crystal	space group	system	theory	remark	result	experiment
AlB2-type chromium diboride	-	-	DFT (PBEsol)	-	density of states within about 0.4 eV of the Fermi level 0.749 states/eV per atom; spin polarisation near the Fermi level 44.25 %; largest spin moment on one atom 0.631 μB	ordered moment 0.5 μB (hexagonal C32 (AlB2-type), single crystal, for Cr, neutron scattering)
L12 Ni3Sn	-	(111) slab, 8.5 Å thin film	r2SCAN meta-GGA	-	work function 4.72 eV	-
K2MnH6	Fm-3m	(110) slab, 8.6 Å thin film	r2SCAN+rVV10	-	electron affinity 2.90 eV	-
Pt2NiCuAl6	P3m1	neutral Al vacancy (next to 3 Ni and 3 Pt), 30-atom cell, from the pure elements	r2SCAN meta-GGA	doubtful	defect formation energy 2.71 eV	-
Nb3Au	P4/mmm	-	HSEsol	-	density of states within about 0.4 eV of the Fermi level 0.744 states/eV per atom	-
Fe6BSi2	P31m	neutral B antisite on the Si site (B_Si), 27-atom host supercell	PBEsol+DMFT	-	largest lasting moment of a d shell in the paramagnet 1.638 μB; largest instantaneous moment of a d shell 2.224 μB	-
Mn2HfSnO6	R3	In atom occupying a Mn lattice site (In_Mn) (6-fold site), 1/8 substitution	HSE06 hybrid DFT	doubtful: it includes the strain energy of another functional's geometry	substitution energy 3.15 eV	-
Cs2LiSb	Cmcm	(010) slab, 13.1 Å thin film	rev-vdW-DF2	-	work function 2.61 eV	-
CsAlSe2	Ama2	(110) surface, 11.0 Å film	DFT (PBEsol)	-	calculated band gap 2.31 eV	-
In4AlAs3Sb2	R3m	-	PET-OMat-S (machine-learned potential)	-	energy of formation -0.17 eV per atom	-
LaPd4Zn	Cmmm	neutral Pd vacancy defect (Vac_Pd) (8-fold site), 36-atom host supercell	r2SCAN meta-GGA	-	density of states within about 0.4 eV of the Fermi level 0.342 states/eV per atom	-
HfZr3	Pmm2	neutral C interstitial defect (C_i), 32-atom host supercell	r2SCAN+SOC	-	density of states within about 0.4 eV of the Fermi level 0.872 states/eV per atom	-